PbSeO3, 2D slab, +3% biaxial strain in its plane by DFT-PBEsol -> electron band mass 1.01 m0
WN (space group P6_3mc) by r2SCAN+SOC -> atomic volume 11.7 Å^3/atom; vs observed: WN (P-6m2): volume 10.23 Å³/atom (diffraction)
LiScMn2O4 (space group P4/mmm) by optB88-vdW (remark: not the ground state) -> theoretical electronic band gap 0.00 eV
InAl2Sb3 (space group P3m1), -0.5% uniaxial strain along [0001] by SevenNet-l3i5 (machine-learned potential) -> lowest zone-center optical phonon frequency (negative if imaginary) 31.77 cm-1
ordered Hf0.5Ti0.5NiSi2 (space group Pm), -2% uniaxial strain along [100] by DFT-PBE -> first-shell Hf bond distance (max.) 3.007 Å, average transverse strain 0.761 %
Tc2Al (space group I4/mmm), -2.25% uniaxial strain along [001] by optB88-vdW -> lowest zone-center optical phonon frequency (negative if imaginary) 257.9 cm-1
fcc Hf by PET-OMat-S (machine-learned potential) -> G_Hill 39.27 GPa, modulus of elasticity (Hill average) 102.7 GPa, elastic modulus C11 115.9 GPa, elastic modulus C12 75.04 GPa, elastic modulus C44 60.73 GPa; vs observed: Hf (P63/mmc): shear modulus 55.8 GPa (single crystal, Hill average of measured single-crystal constants); Hf (hcp, P63/mmc): Young's modulus 138 GPa
MnTiO2Br2 (space group Pmm2), +2% uniaxial strain along [100] by DFT-r2SCAN -> theoretical electronic band gap 0.34 eV